Computed values

BiLiF4 (001) surface (I4_1/a), 11.2 Å thin film / optPBE-vdW / computed band gap: 4.60 eV
SrHOI (C2/m) / RS-DDH / computed widest gap near the Fermi level: 6.066 eV / computed gap between filled and empty levels: 6.066 eV
Y3C (010) surface (Immm), 7.4 Å thin film / HSE12s / computed band gap: 0.00 eV
Pt5S5Se4Te (P3m1), neutral Pt vacancy (site 5 of 5), 45 atoms/cell / r2SCAN+D3(BJ) / mean outward shift of the defect site's first shell of neighbours: 0.029 Å / largest shift of a host atom: 0.361 Å
SnCu4Ba2Ge3 (P-4m2), neutral Ge vacancy (4-fold site), vs. pure elements, 30 atoms/cell / r2SCAN+SOC (remark: doubtful: it includes the strain energy of another functional's geometry) / formation energy: 0.77 eV
Al3ZnCo2 (110) surface (P4/mmm), 6.1 Å thin film / PBEsol / surface energy: 1.74 J/m²
Zn8S7Se (P-4m2) / GW (G₀W₀@PBE) / computed widest gap near the Fermi level: 2.993 eV / computed gap between filled and empty levels: 2.993 eV
Ge3SiC4 (P-6m2), neutral Ge vacancy (site 1 of 2), 32 atoms/cell / optB88-vdW (remark: doubtful: the moment doesn't fit the electron count, so bands are partly filled on this k-mesh) / computed widest gap near the Fermi level: 0.361 eV / computed gap between filled and empty levels: 0.000 eV
Bi4Y5Te (110) surface (I4/m), 13.9 Å thin film / r2SCAN / mean distance to the nearest neighbour: 3.040 Å / distance between the film's outermost nuclei: 13.00 Å / shortest distance between two atoms: 2.943 Å
AlAu3Pd (C2/m), neutral interstitial Au, 30 atoms/cell / LDA / density of states within about 0.4 eV of the Fermi level: 0.301 states/eV per atom
Pt2NiSi4 (R-3m) / vdW-DF-cx / computed band gap: 0.00 eV
CoRh3La8 (R-3m), neutral antisite Co on the Rh sublattice, 24 atoms/cell / r2SCAN / mean outward shift of the defect site's first shell of neighbours: -0.079 Å / largest shift of a host atom: 0.097 Å
Rb2SeF4Br2 (I4/mmm) / PBE0 / computed widest gap near the Fermi level: 3.514 eV / computed gap between filled and empty levels: 3.514 eV
Ga4N2PAs (Pmm2), O on the N site, 25% O doping / HSE06 / computed gap between filled and empty levels: 0.000 eV
CdBeMg2S4 (R3m), neutral Be vacancy (site 1 of 2), vs. pure elements, 64 atoms/cell / PBEsol / formation energy: 3.84 eV
Al2GaAs2Sb (Imm2), neutral antisite Al on the Sb sublattice, 30 atoms/cell / r2SCAN / mean outward shift of the defect site's first shell of neighbours: -0.089 Å / largest shift of a host atom: 0.257 Å
Ni9PdFe2 (P4/mmm), Au on the Ni site (site 3 of 4), on 1 of 36 sublattice sites / r2SCAN / density of states within about 0.4 eV of the Fermi level: 0.788 states/eV per atom / spin polarisation near the Fermi level: -63.73 % / net spin moment of the cell: 51.05 μB / largest spin moment on one atom: 3.195 μB
TaLi3O4 (I-43m) / r2SCAN / computed widest gap near the Fermi level: 4.964 eV / computed gap between filled and empty levels: 4.964 eV [experiment: TaLi3O4 (alloy, Fm-3m): band gap = 4.65 eV]
LuLiRb2Cl6 (Fm-3m), O on the Cl site, on 1 of 24 sublattice sites / DD-r2SCANH (remark: doubtful) / computed widest gap near the Fermi level: 5.662 eV
YSeF (P6_3/mmc), Te on the Se site, on 1 of 18 sublattice sites / DD-r2SCANH / computed widest gap near the Fermi level: 3.164 eV / computed gap between filled and empty levels: 3.164 eV
Pd3Pt4 (100) surface (Immm), 5.5 Å thin film / r2SCAN / surface energy: 2.04 J/m²
Pd4Te (001) surface (P-42_1c), 14.4 Å thin film / rVV10 / computed band gap: 0.00 eV
La4Po3Te (Pm-3m) / rev-vdW-DF2 / computed band gap: 0.00 eV
NbAsSe5, Ta on the Nb site in a sheet, on 1 of 4 sublattice sites / LDA (remark: doubtful: the k-mesh, or the interpolation on it, may be too coarse) / work function: 4.98 eV